Relaxed structures from a DFT study of interstitial Cu in Y3Al5O12 (Ia-3d)

They can include metastable forms and reference structures, such as a clean host or a free molecule. Learned potentials proposed many of the starting structures, and made any amorphous part.

A periodic cell (Al20CuO48Y12, charge +1), relaxed in r2SCAN with forces of up to 0.14 eV/Å left:
81
Lattice="6.0052 6.0052 -6.0052 6.0052 6.0052 6.0052 6.0052 -6.0052 -6.0052" pbc="T T T"
O 11.921 0.77 -10.385
Cu 10.377 1.149 -9.504
O 13.256 2.445 -8.606
Al 10.149 -0.799 -8.207
O 9.296 0.778 -8.046
Al 12 2.99 -7.51
O 9.625 -2.314 -7.279
O 8.442 3.354 -7.242
O 6.706 -4.15 -6.476
O 7.712 -0.406 -6.462
O 11.42 1.762 -6.38
O 12.6 4.224 -6.384
Al 9.058 4.5 -6.036
Y 15.047 4.515 -5.997
Al 12.005 5.993 -6.014
Al 8.952 -1.456 -5.853
Y 8.953 1.504 -5.929
O 6.583 1.813 -5.614
O 7.863 5.643 -5.465
O 10.238 -0.362 -5.371
O 13.793 6.383 -5.398
O 8.439 -2.674 -4.753
O 14.382 2.603 -4.821
O 9.631 3.379 -4.804
Y 6.134 -2.936 -4.544
Al 5.998 3.044 -4.483
Y 11.985 3.008 -4.533
O 6.375 -0.594 -4.171
O 12.387 0.641 -4.199
O 11.597 5.42 -4.244
O 15.328 4.7 -3.659
O 8.65 1.22 -3.588
O 9.368 7.226 -3.596
O 7.253 3.604 -3.384
O 4.798 2.443 -3.313
O 13.271 8.414 -3.346
Al 14.939 2.956 -3.091
Y 13.443 6.01 -3.052
Al 7.532 -0.001 -2.977
Y 10.531 0.02 -2.974
Y 4.537 0.057 -3.004
Al 9.031 3.028 -3.017
Y 7.464 6.027 -3.015
Al 10.487 6.012 -3
Al 9.037 8.995 -2.958
O 4.762 -2.435 -2.654
O 13.199 3.638 -2.681
O 10.791 2.413 -2.647
O 8.676 -1.206 -2.39
O 2.661 1.282 -2.368
O 9.375 4.794 -2.393
O 6.408 0.614 -1.77
O 11.64 6.613 -1.793
O 5.777 5.255 -1.69
Y 6.178 2.933 -1.464
Al 11.998 3.05 -1.53
Y 12.012 9.018 -1.476
O 8.438 2.639 -1.215
O 9.651 8.652 -1.195
O 4.24 -0.356 -0.655
O 10.252 0.404 -0.594
O 7.817 6.374 -0.598
O 11.371 4.227 -0.365
Al 0.068 0.039 -0.046
Y 3.01 1.493 0.007
Al 9.011 1.502 -0.001
Y 9.038 4.536 -0.033
Al 11.989 6.027 0.02
Al 9.021 7.508 -0.017
Al 6.067 6.005 0.056
O 5.386 1.811 0.365
O 6.68 4.203 0.434
O 11.43 10.264 0.375
O 10.238 6.401 0.623
O 9.557 2.652 1.246
Al 6.018 3 1.526
O 8.651 4.905 2.395
O 4.811 3.6 2.656
Al 8.933 3.228 2.984
Al 7.514 6.089 3.024
O 6.405 5.415 4.209

A periodic cell (Al20CuO48Y12, charge +1), relaxed in r2SCAN with forces of up to 0.18 eV/Å left:
81
Lattice="6.0052 6.0052 -6.0052 6.0052 6.0052 6.0052 6.0052 -6.0052 -6.0052" pbc="T T T"
O 11.6 0.252 -10.157
Cu 10.708 1.806 -9.588
Al 10.488 -0.368 -8.856
O 13.278 2.429 -8.671
O 9.4 0.967 -8.285
Al 12.042 2.99 -7.527
O 8.438 3.389 -7.24
O 7.779 -0.411 -6.561
O 11.434 1.777 -6.403
O 12.614 4.214 -6.391
O 6.602 -4.166 -6.264
Al 9.089 -1.47 -6.035
Y 9.025 1.499 -6.004
Al 9.023 4.516 -6.002
Y 15.01 4.496 -5.994
Al 6.003 5.988 -5.987
Al 12.011 5.988 -5.995
O 6.64 1.81 -5.657
O 10.263 -0.344 -5.393
O 7.808 5.651 -5.407
O 13.785 6.36 -5.385
O 8.564 -2.592 -4.782
O 14.376 2.593 -4.789
O 9.626 3.374 -4.804
Y 6.377 -2.635 -4.571
Al 6.017 3.001 -4.507
Y 12.003 2.998 -4.51
O 6.409 -0.463 -4.212
O 12.374 0.632 -4.206
O 11.634 5.383 -4.221
O 8.664 1.235 -3.612
O 15.309 4.673 -3.645
O 9.394 7.224 -3.605
O 4.804 2.395 -3.367
O 7.235 3.604 -3.386
O 13.216 8.403 -3.326
Y 10.515 0.013 -2.993
Y 4.513 0.077 -3.008
Al 7.541 0.064 -2.959
Al 9.017 3.009 -3.019
Y 7.518 6.002 -2.991
Al 10.514 6.001 -3.011
Y 13.503 5.966 -2.993
Al 9.074 9.005 -2.97
O 4.818 -2.393 -2.704
O 10.787 2.389 -2.62
O 13.198 3.579 -2.608
O 8.64 -1.199 -2.397
O 9.381 4.79 -2.404
O 2.632 1.242 -2.348
O 6.383 0.616 -1.762
O 11.643 6.621 -1.799
O 5.717 5.278 -1.698
Y 6.062 2.972 -1.476
Al 11.98 2.987 -1.476
Y 11.989 9.011 -1.483
O 8.406 2.633 -1.239
O 3.638 3.403 -1.247
O 9.621 8.638 -1.205
O 4.229 -0.367 -0.625
O 10.223 0.393 -0.562
O 7.803 6.376 -0.613
O 11.394 4.261 -0.378
Y 3.041 1.5 0.01
Al 8.959 1.498 -0.013
Y 9.019 4.528 -0.039
Al 6.041 5.997 0.035
Al 12.007 6.075 -0.03
Al 9.006 7.507 0.001
O 11.395 10.191 0.345
O 5.403 1.783 0.393
O 6.655 4.205 0.423
O 10.239 6.399 0.603
O 9.401 2.687 1.223
Al 6.008 2.997 1.522
O 8.626 4.9 2.402
O 4.816 3.624 2.662
Al 8.835 3.205 2.987
Al 7.486 6.078 3.03
Al 8.968 8.965 3.001
O 6.378 5.443 4.241

A periodic cell (Al20CuO48Y12, charge +3), relaxed in DD-RSH-CAM with forces of up to 0.14 eV/Å left:
81
Lattice="6.0052 6.0052 -6.0052 6.0052 6.0052 6.0052 6.0052 -6.0052 -6.0052" pbc="T T T"
O 11.933 0.783 -10.417
Cu 10.261 0.834 -9.789
O 9.711 -1.136 -9.527
O 13.249 2.444 -8.604
O 9.289 0.738 -8.197
Al 10.171 -0.729 -7.69
Al 12.002 2.98 -7.508
O 9.497 -2.37 -7.267
O 8.454 3.343 -7.228
O 6.724 -4.129 -6.491
O 7.645 -0.373 -6.51
O 11.466 1.756 -6.371
O 12.581 4.226 -6.389
Y 14.974 4.513 -6.125
Al 9.076 4.506 -6.043
Al 12.003 6.002 -6.003
Al 8.774 -1.501 -5.86
Y 8.899 1.54 -5.919
O 10.149 -0.4 -5.808
O 6.556 1.834 -5.619
O 7.885 5.643 -5.479
O 13.819 6.34 -5.355
O 14.474 2.715 -4.788
O 9.634 3.377 -4.817
O 8.398 -2.683 -4.727
Y 6.132 -2.953 -4.523
Y 11.977 3.021 -4.542
Al 5.989 3.074 -4.488
O 6.384 -0.59 -4.167
O 12.343 0.589 -4.202
O 11.582 5.437 -4.226
O 8.696 1.188 -3.623
O 9.35 7.232 -3.606
O 7.268 3.567 -3.396
O 4.779 2.55 -3.293
O 13.238 8.432 -3.321
Y 4.549 0.024 -2.981
Al 7.538 0.01 -2.991
Al 9.047 3.048 -3.031
Y 7.48 6.021 -3.046
Al 10.445 6.019 -3.01
Y 13.315 6.033 -2.963
Al 9.027 8.988 -2.963
Y 10.542 0.071 -2.882
O 4.754 -2.509 -2.661
O 10.816 2.454 -2.651
O 13.243 3.68 -2.701
O 8.681 -1.186 -2.392
O 2.662 1.231 -2.411
O 9.349 4.804 -2.405
O 6.431 0.623 -1.776
O 11.576 6.614 -1.789
O 5.853 5.302 -1.716
Y 6.217 2.938 -1.477
Al 12.023 3.072 -1.531
Y 11.976 9.041 -1.473
O 8.46 2.657 -1.202
O 9.636 8.655 -1.2
O 4.253 -0.348 -0.652
O 10.226 0.401 -0.589
O 7.885 6.393 -0.535
O 11.363 4.215 -0.342
Al 0.124 0.044 -0.058
Y 3.035 1.483 0.025
Al 8.964 1.488 -0.032
Y 9.048 4.546 -0.024
Al 6.171 6.031 0.035
Al 11.95 6.044 0.046
Al 9.064 7.544 0.035
O 5.422 1.821 0.357
O 6.679 4.21 0.421
O 11.42 10.29 0.376
O 10.241 6.402 0.661
O 9.571 2.462 1.339
Al 6.007 3.024 1.524
O 8.666 4.861 2.392
O 4.793 3.635 2.639
Al 8.922 3.207 3.013
Al 7.512 6.044 2.995
Al 8.946 8.913 2.991
O 6.412 5.426 4.212
